Simulation summary

Crystal  Symmetry  Case  Functional  Atomic volume [Å³/atom]  expt.
MgCu2-type Zn2Zr  -  uniaxially strained by -3% along [001]  PET-MAD-S 1.6 (machine-learned potential)  16  unstrained Zn2Zr (Fd-3m): volume = 16.86 Å³/atom (diffraction)
AlB2-type MgB2  -  uniaxially strained by -0.8% along [0001]  GGA-PBEsol  9  unstrained MgB2 (P6/mmm): volume = 9.68 Å³/atom (diffraction)
VAs  P63/mmc  -  GGA-PBEsol  15  -
c-BN  -  ε_biax = +1.5% in the (001) plane  PET-OMat-S+D3(BJ) (machine-learned potential)  6  unstrained BN (F-43m): volume = 5.91 Å³/atom (diffraction)
rhombohedral perovskite AlLaO3  -  under an applied pressure of 8 GPa  GGA-PBEsol  10  AlLaO3 (R-3c) at ambient pressure: volume = 11.05 Å³/atom (diffraction)
GaIn2P2As  #119  -  PET-MAD-S 1.6 (machine-learned potential)  25  -
AlGa2Zr  #225  -  SevenNet-l3i5 (machine-learned potential)  18  -
NaCl-type BaSe  -  -  TPSS  37  volume = 35.94 Å³/atom (diffraction)